SrLa2P2Cl2 (Cc) / DFT-PBE / volume 27.2 Å^3/atom
PbSiPAs (R3m) / PBE+D3(BJ) / volume 27.3 Å^3/atom
TaVCN (R3m) / MACE-MPA-0 (machine-learned potential) / volume 10.1 Å^3/atom
tetragonal PbTiO<sub>3</sub> (P4mm), biaxially strained by -1% in the (001) plane / DFT-PBE / volume 14.0 Å^3/atom [observed: unstrained PbTiO3 (P4mm): volume = 12.66 Å³/atom (90 K, diffraction)]
orthorhombic Cu<sub>2</sub>GeSe<sub>3</sub>, biaxially strained by -0.5% in the (001) plane / PET-OMat-S (machine-learned potential) / volume 22.2 Å^3/atom [observed: unstrained Cu2GeSe3 (Cc): volume = 21.48 Å³/atom (293 K, diffraction)]
Ag<sub>5</sub>CuSn<sub>2</sub> (Pmm2) / DFT-PBEsol / volume 17.5 Å^3/atom
In<sub>2</sub>Ga<sub>3</sub>Sb<sub>5</sub> (R3m) / AM05 / volume 31.2 Å^3/atom
AgBiO<sub>2</sub> (P4mm) / optB88-vdW / volume 15.6 Å^3/atom